Calculated properties

According to vdW-DF-cx, silicon(IV) iodide (SiI$_{4}$) (Pa-3, #205) has an a of 11.762 angstrom. In experiments on it, a = 12.01 Å (cubic). According to GGA-PBE, cubic Laves phase MgCu$_{2}$ has a mean atomic volume of 14.6 A^3/atom. Experiment gives it a volume of 14.42 Å³/atom (diffraction).